Simulation summary

Task: estimate the GW (G0W0@HSE06) result for Li2MoS4 [Fd-3m].
Answer: computed smallest direct gap 2.124 eV

Q: What does r2SCAN give for Zn$_{5}$HgSSe$_{5}$ [R3]?
A: The volume is 23.2 Å^3/atom.

Task: estimate the LDA result for MoTlF$_{6}$ [Fm$\bar{3}$m] (remark: doubtful: it includes the strain energy of another functional's geometry).
Answer: ΔH$_{f}$ -2.47 eV/atom

Q: What does PBEsol give for InGa$_{6}$As$_{7}$ [R3m] (in the InGa$_{6}$P$_{7}$ lattice)?
A: The conduction-band effective mass is 0.08 m_0.

Task: estimate the PET-OMat-S (machine-learned potential) result for MoCo$_{3}$B$_{2}$ [P6/mmm].
Answer: bulk modulus K 255 GPa

Q: What does WC give for FeCo$_{2}$Pd [P4/mmm] (in the FeCo$_{2}$Ni lattice)?
A: The average DOS within approximately ±0.2 eV of the Fermi level is 1.006 states/eV per atom, the Fermi velocity averaged over the Fermi surface is 3.080 10⁵ m/s, the spin polarisation near the Fermi level is -26.93 % and the largest local spin magnetic moment μ$_{spin}$ is 2.518 μ_B.

Q: What does HSE06 give for Ag$_{2}$HgSnS$_{2}$Se$_{2}$ [C2]?
A: The computed bandgap is 0.63 eV.

Q: What does MACE-MPA-0 (machine-learned potential) give for Hf$_{3}$W$_{2}$C$_{2}$N$_{3}$ [R3m] (remark: without LO-TO splitting)?
A: The maximum zone-center phonon frequency (no LO-TO splitting) is 543 cm^-1.

Task: estimate the PBEsol result for Cu$_{3}$In [Fm$\bar{3}$m].
Answer: volume 13.7 Å^3/atom

Task: estimate the r2SCAN result for AuZnAs [P4/nmm].
Answer: volume 19.4 Å^3/atom

Task: estimate the rVV10 result for C$_{6}$H$_{12}$N$_{2}$O$_{4}$ [P$\bar{1}$].
Answer: ΔH$_{f}$ -0.54 eV/atom

Task: estimate the CAM-B3LYP result for Mn$_{2}$GeCl$_{6}$ [C2/m] (90° magnetic spiral) (remark: doubtful: the k-mesh, or the interpolation on it, may be too coarse).
Answer: energy relative to the ferromagnetically initialized state -12.32 meV per Mn atom

Q: What does LDA give for Y$_{3}$GaO$_{6}$ [Cmc2$_{1}$] (external pressure of 10 GPa)?
A: The conduction-band effective mass is 0.49 m_0.

Q: What does rev-vdW-DF2 give for CdSn$_{3}$O$_{4}$ [P4mm]?
A: The volume is 18.0 Å^3/atom.

Q: What does MACE-MPA-0 (machine-learned potential) give for CsRb$_{3}$Gd$_{4}$O$_{8}$ [R$\bar{3}$m]?
A: The C$_{44}$ is 27.05 GPa, the Poisson's ratio (Voigt–Reuss–Hill average) is 0.265, the polycrystalline longitudinal elastic wave velocity v$_{l}$ is 4.482 km/s, the v$_{t}$ (polycrystal) is 2.534 km/s and the Θ$_{D}$ (elastic) is 317.2 K.

Task: estimate the r2SCAN result for Hf2Au2Al3Ga [Fmmm].
Answer: average DOS within approximately ±0.2 eV of the Fermi level 0.359 states/eV per atom

Task: estimate the r2SCAN result for Fe3Sn [P63/mmc] (-0.5% uniaxial strain along [1-100]).
Answer: magnetic moment per atom 1.89 Bohr magnetons per atom
When Fe3Sn (P63/mmc) is measured, the net moment is 1.7 μB/atom (at 2 K, by SQUID magnetometry, on a single crystal).

Q: What does r²SCAN+rVV10 give for W3Se3S2Te [Cm]?
A: The hole effective mass (harmonic mean over directions) is 0.851 m_0 and the median optical excitation energy is 4.342 eV.

Q: What does r2SCAN give for Hf6Zn4InPb [I4/mmm]?
A: The lattice constant a is 4.360 angstrom, the c-axis length is 24.28 angstrom, the density is 11.91 g/cm^3, the nearest-neighbor distance averaged over all atoms is 2.884 angstrom, the minimum first-shell distance around Pb is 3.083 angstrom and the first-shell Pb bond distance (max.) is 3.220 angstrom.

Q: What does r2SCAN give for BeZnSeTe [Pmm2] (ε$_{biax}$ = -1% in the (010) plane) (remark: without LO-TO splitting)?
A: The maximum zone-center phonon frequency (no LO-TO splitting) is 489 cm^-1.

Q: What does HSE06 give for wolframite-type NiMoO4 [P2/c]?
A: The minimum first-shell distance around Mo is 1.772 angstrom and the first-shell Mo bond distance (max.) is 2.152 angstrom.

Q: What does r²SCAN-L give for manganese carbodiimide [P6$_{3}$/mmc] (in the CoCN$_{2}$ lattice)?
A: The average DOS within approximately ±0.2 eV of the Fermi level is 0.381 states/eV per atom, the spin polarisation near the Fermi level is -28.50 % and the largest local spin magnetic moment μ$_{spin}$ is 2.989 μ_B.

Task: estimate the SevenNet-0 (machine-learned potential) result for BaCa2CuSi2O8 [P-3m1].
Answer: frequency of the lowest Γ-point optical mode (negative values denote imaginary frequencies) -176.5 cm^-1

Task: estimate the HSE06 result for β-cristobalite silica [I$\bar{4}$2d].
Answer: volume 15.5 Å^3/atom
In the lab, SiO2 (P3221) shows a volume of 12.54 Å³/atom (diffraction).